When Hf1 O8 Ti1 Zr2 [I-4] (+2% (001) biaxial strain) is calculated with r2SCAN meta-GGA, the lattice constant a is 5.125 Å, the lattice constant c is 10.32 Å, the density is 6.574 g/cm³, the mean distance to the nearest neighbour is 1.991 Å, the shortest distance from O to its first shell of neighbours is 1.867 Å and the longest distance from O to its first shell of neighbours is 2.214 Å.

When Pb1 S1 Se1 Sn1 [P4/mmm] is calculated with DFT-LDA, the lattice constant a is 4.157 Å, the lattice constant c is 5.894 Å, the density is 7.126 g/cm³, the mean distance to the nearest neighbour is 2.939 Å, the shortest distance from Pb to its first shell of neighbours is 2.939 Å and the longest distance from Pb to its first shell of neighbours is 2.947 Å.

When Si1 Sn1 [Imm2] is calculated with DFT (PBE), the lattice constant a is 4.286 Å, the lattice constant b is 7.422 Å, the lattice constant c is 7.387 Å, the density is 4.150 g/cm³ and the mean distance to the nearest neighbour is 2.501 Å.

We ran DFT (PBE) on N2 Nb1 Ta1 [Imm2] and found that its lattice constant a is 2.953 Å, its lattice constant b is 5.776 Å, its lattice constant c is 5.114 Å, its density is 11.49 g/cm³, its mean distance to the nearest neighbour is 2.233 Å and its shortest distance from Nb to its first shell of neighbours is 2.234 Å.

When rhombohedral barium metatitanate [R3m] is calculated with DFT (PBE), the lattice constant a is 5.748 Å, the lattice constant c is 7.097 Å, the density is 5.720 g/cm³, the mean distance to the nearest neighbour is 2.058 Å, the shortest distance from Ba to its first shell of neighbours is 2.800 Å and the longest distance from Ba to its first shell of neighbours is 2.983 Å. Experiment gives it a = 5.655, c = 6.953 Å (diffraction). Experiment gives BaTiO3 (P4mm) a density of 6.017 g/cm³.

When tetragonal tin(II) oxide (starting from the P4/nmm structure) is calculated with PBE+D3(BJ), the lattice constant a is 3.838 Å, the lattice constant c is 4.760 Å, the density is 6.383 g/cm³, the mean distance to the nearest neighbour is 2.241 Å and the shortest distance from Sn to another atom is 2.241 Å. In the lab, it shows a = 3.799, c = 4.841 Å (diffraction) and a density of 6.45 g/cm³ (tetragonal, 298 K).

When Gd3 Ni7 P4 [C2/m] is calculated with PBE+U, the lattice constant a is 14.68 Å, the lattice constant b is 3.826 Å, the lattice constant c is 8.968 Å and the β of the conventional cell is 126.7 °.

We ran rev-vdW-DF2 on hexagonal GST225 (at 1.5 gigapascals) and found that its lattice constant a is 4.238 Å, its lattice constant c is 16.84 Å, its density is 6.511 g/cm³, its mean distance to the nearest neighbour is 2.978 Å, its shortest distance from Te to its first shell of neighbours is 2.957 Å and its longest distance from Te to its first shell of neighbours is 3.168 Å. Experimentally, Ge2Sb2Te5 (HCP, P-3m1) at ambient pressure has a = 4.22, c = 17.17 Å. Experimentally, Ge2Sb2Te5 (trigonal, P-3m1) at ambient pressure has a density of 6.441 g/cm³ (X-ray density).

When F7 Mn2 Tl3 [I4/mmm] is calculated with PBE+U, the lattice constant a is 4.302 Å and the lattice constant c is 22.68 Å.

We ran DFT (PBEsol) on C2 Nb1 Ta1 [R-3m] and found that its lattice constant a is 3.144 Å, its lattice constant c is 15.40 Å, its density is 11.25 g/cm³, its mean distance to the nearest neighbour is 2.218 Å, its shortest distance from Nb to its first shell of neighbours is 2.233 Å and its longest distance from Nb to its first shell of neighbours is 2.233 Å.

We ran DFT (PBE) on tetragonal strontium magnesium tungstate (-1% (001) biaxial strain) and found that its lattice constant a is 5.564 Å, its lattice constant c is 8.111 Å, its density is 6.340 g/cm³, its mean distance to the nearest neighbour is 2.080 Å, its shortest distance from W to its first shell of neighbours is 1.926 Å and its longest distance from W to its first shell of neighbours is 1.943 Å. In the lab, unstrained Sr2MgWO6 (tetragonal perovskite, I4/m) shows a = 5.588 Å (298 K).

When HgCd7S6Te2 [P3m1] (-1% biaxial strain in the (0001) plane) is calculated with DFT (PBEsol), the lattice constant a is 4.196 Å, the lattice constant c is 28.07 Å, the density is 5.568 g/cm³, the mean distance to the nearest neighbour is 2.553 Å, the shortest distance from Cd to its first shell of neighbours is 2.500 Å and the longest distance from Cd to its first shell of neighbours is 2.815 Å.

When silicon(IV) oxide (SiO<sub>2</sub>) [C2/c] is calculated with DFT (PBE), the lattice constant a is 8.960 Å, the lattice constant b is 5.019 Å, the lattice constant c is 8.950 Å, the density is 2.134 g/cm³, the mean distance to the nearest neighbour is 1.620 Å and the β of the conventional cell is 111.7 °. Experimentally, SiO2 (amorphous, fused quartz) has a density of 2200 kg/m³ (298 K).

We ran DFT-LDA on hcp Ag [P63/mmc] (started as hcp) and found that its lattice constant a is 2.834 Å, its lattice constant c is 4.630 Å, its density is 11.12 g/cm³, its mean distance to the nearest neighbour is 2.834 Å and its shortest distance from Ag to another atom is 2.834 Å. Experimentally, Ag (P63/mmc) has a = 2.93, c = 4.79 Å (diffraction). Experimentally, Ag (Fm-3m) has a density of 10520 kg/m³ (293 K, 99.9% purity).

When SnGe6C [P3m1] (+2% uniaxial strain along [0001]) is calculated with r2SCAN meta-GGA, the lattice constant a is 3.886 Å, the lattice constant c is 13.11 Å, the density is 5.488 g/cm³, the mean distance to the nearest neighbour is 2.309 Å, the shortest distance from Ge to its first shell of neighbours is 2.015 Å and the longest distance from Ge to its first shell of neighbours is 2.712 Å.

When Al7 As4 Ga1 Sb4 [Cm] is calculated with DFT (PBEsol), the lattice constant a is 28.39 Å, the lattice constant b is 4.179 Å, the lattice constant c is 7.223 Å, the density is 4.187 g/cm³, the mean distance to the nearest neighbour is 2.517 Å and the β of the conventional cell is 104.6 °.

We ran DFT (PBEsol) on O4 Si1 Sn1 [P2<sub>1</sub>/c] (+1% axial strain in the [100] direction) and found that its lattice constant a is 5.330 Å, its lattice constant b is 4.530 Å, its lattice constant c is 5.299 Å, its density is 5.897 g/cm³, its mean distance to the nearest neighbour is 1.824 Å and its shortest distance from Si to its first shell of neighbours is 1.748 Å.

We ran DFT (PBEsol) on Ge1 N4 Si2 [P2<sub>1</sub>/m] (-1.2% (100) biaxial strain) and found that its lattice constant a is 7.774 Å, its lattice constant b is 2.929 Å, its lattice constant c is 7.679 Å, its density is 4.019 g/cm³, its mean distance to the nearest neighbour is 1.741 Å and its shortest distance from Si to its first shell of neighbours is 1.726 Å.

We ran DFT (PBEsol) on CsCl-type titanium nickelide (at 9 gigapascals) and found that its lattice constant a is 2.925 Å, its density is 7.071 g/cm³, its mean distance to the nearest neighbour is 2.533 Å and its shortest distance from Ni to another atom is 2.533 Å. In experiments on TiNi (high-temperature phase, Pm-3m) at ambient pressure, the density is 6.45 g/cm³ (Nitinol, near-equiatomic). In experiments on TiNi (Pm-3m) at ambient pressure, a = 3.015 Å.

When Hf3 O8 Zr1 [P-4m2] (at 12 gigapascals) is calculated with DFT (PBE), the lattice constant a is 3.543 Å, the lattice constant c is 10.18 Å, the density is 9.805 g/cm³, the mean distance to the nearest neighbour is 2.064 Å and the mean distance from the Zr site to its 4 nearest neighbours is 2.072 Å.

We ran DFT (PBE) on In1 N6 Sc5 [C2/m] (+0.8% (001) biaxial strain) and found that its lattice constant a is 16.81 Å, its lattice constant b is 3.250 Å, its lattice constant c is 5.556 Å, its density is 4.920 g/cm³, its mean distance to the nearest neighbour is 2.246 Å and its shortest distance from N to its first shell of neighbours is 2.212 Å.

We ran DFT (PBEsol) on mu-phase Ta<sub>7</sub>Fe<sub>6</sub> (+0.8% (0001) biaxial strain) and found that its lattice constant a is 4.930 Å, its lattice constant c is 26.37 Å, its density is 14.38 g/cm³, its mean distance to the nearest neighbour is 2.541 Å, its shortest distance from Ta to its first shell of neighbours is 2.520 Å and its longest distance from Ta to its first shell of neighbours is 3.136 Å.

We ran DFT (PBE) on Cu2 Ni1 Sn1 [F-43m] and found that its lattice constant a is 6.071 Å, its density is 9.038 g/cm³, its mean distance to the nearest neighbour is 2.629 Å, its shortest distance from Ni to its first shell of neighbours is 2.629 Å and its longest distance from Ni to its first shell of neighbours is 2.629 Å.

When AgInCr2O8 [I-4] is calculated with DFT (PBE) (remark: doubtful), the lattice constant a is 4.960 Å, the lattice constant c is 11.63 Å, the density is 5.276 g/cm³, the mean distance to the nearest neighbour is 1.789 Å, the shortest distance from Ag to its first shell of neighbours is 2.421 Å and the longest distance from Ag to its first shell of neighbours is 2.519 Å.